DFT results

CuLaO$_3$ in Pm-3m, pressure: 16 GPa
functional: DFT (r2SCAN)
N(E) within ~0.2 eV of E$_F$: 0.203 states/eV per atom

Mg$_2$Pd$_3$Sc in P4/mmm
functional: BEEF-vdW
remark: without LO-TO splitting
top zone-centre optical mode: 285 1/cm

BiIn$_2$LaTe$_4$ in P2/m
functional: DFT-PBEsol
remark: without LO-TO splitting
top zone-centre optical mode: 137 1/cm

Cd4S2SeTe in P3m1
functional: DFT (r2SCAN)
volume: 28 A^3/atom

monoclinic benzene (C$_6$H$_6$), ε$_{biax}$ = +1.5% in the (001) plane
functional: rVV10
remark: doubtful
hole conductivity effective mass (directional harmonic mean): 2.540 m₀

O$_4$TiV in P2$_1$2$_1$2$_1$
functional: DFT-PBEsol
net magnetic moment μ: 0.2 Bohr magnetons per atom

Mn$_3$O$_6$W in R-3, [11-20] axis strained uniaxially by -1.5%
functional: PET-OMat-S (machine-learned potential)
remark: not the ground state
volume: 13 A^3/atom
expt.: unstrained Mn3O6W (R-3): volume = 11.96 Å³/atom (diffraction)

Ga$_3$Ni$_2$Y$_2$ in C2/m
functional: DFT (r2SCAN)
formation enthalpy: -0.6 eV/atom

Al$_4$As$_4$GaP in R3m, strained +1.12% in shear between [1-100] and [11-20]
functional: DFT (r2SCAN)
hole conductivity effective mass (directional harmonic mean): 0.271 m₀
E$_{strain}$: 0.445 meV atom⁻¹
τ: 0.571 GPa

FeIn$_5$Y in P4/mmm
functional: DFT-PBEsol
remark: not the ground state
net magnetic moment μ: 0.1 Bohr magnetons per atom

FeGe$_2$ in P4/mmm, ferromagnetically ordered
functional: DFT-PBEsol
N(E) within ~0.4 eV of E$_F$: 0.560 states/eV per atom
DOS spin polarization near E$_F$: 16.62 %
modulus of rigidity (Hill average): 83.41 GPa
VRH Young's modulus: 208.9 GPa
c$_{11}$: 255.9 GPa
c$_{12}$: 74.75 GPa

B$_4$Li$_4$SSe$_6$Te in P1
functional: DFT-PBEsol
computed smallest valence-to-conduction band gap at the same k-point: 1.776 eV

MnFe8Pd2Ni in Pmm2, -1.2% uniaxial strain along [001]
functional: DFT (r2SCAN)
net magnetic moment μ: 2.2 Bohr magnetons per atom

Al$_{11}$InO$_{17}$ in P6$_3$/mmc, ε$_{biax}$ = -1% in the (10-10) plane
functional: DFT (r2SCAN)
volume: 11 A^3/atom

Al$_2$LaO$_6$Ti in P4/mmm
functional: SevenNet-0 (machine-learned potential)
remark: without LO-TO splitting
top zone-centre optical mode: 952 1/cm

LuSe$_2$ in Pmmn, [100] axis strained uniaxially by +1.5%
functional: DFT-PBEsol
remark: doubtful: the cells may differ in a second way, such as a distortion that only some of them made, so their differences needn't come from the stated change
N(E) within ~0.4 eV of E$_F$: 0.087 states/eV per atom
uniaxial stress (tension positive): -0.068 GPa

UNi2B2C in I4/mmm
functional: DFT-PBEsol
unit-cell parameter a: 3.446 Å
c-axis length: 10.46 Å
calculated density: 10.40 g cm⁻³
average nearest-neighbor distance ⟨d$_{NN}$⟩: 1.843 Å

CrAs in I41md
functional: DFT (r2SCAN)
remark: doubtful: two programs disagree under PBEsol
optical constant k at λ = 589 nm: 2.151

Ni2AgCuAl6 in P3m1
functional: DFT (r2SCAN)
unit-cell parameter a: 4.123 Å
c-axis length: 9.989 Å
calculated density: 5.089 g cm⁻³
average nearest-neighbor distance ⟨d$_{NN}$⟩: 2.411 Å
shortest center-to-vertex distance in the Cu coordination polyhedron: 2.440 Å
maximum first-shell Cu–neighbour separation r$_{max}$: 2.877 Å

β-Cr$_2$N
functional: TASK
computed bandgap energy: 0.0 eV
expt.: band gap = 0 eV (metallic, no gap)

CsKCa2Sb2 in P4mm
functional: DD-RSH-CAM
optical absorption threshold at 10 per micron: 3.007 eV
reflectance at 589 nm: 19.89 %
589 nm refractive index: 2.610
optical constant k at λ = 589 nm: 0.000
193 nm refractive index: 0.828
optical constant k at λ = 193 nm: 1.347

PbTaY in P4/nmm
functional: r²SCAN+rVV10
N(E) within ~0.2 eV of E$_F$: 0.848 states/eV per atom

AlCo$_3$Ta$_2$ in P4/mmm
functional: DFT (r2SCAN)
formation enthalpy: -0.2 eV/atom

Tl4Se5Te in I4/m, at 2 GPa
functional: vdW-DF
N(E) within ~0.2 eV of E$_F$: 0.534 states/eV per atom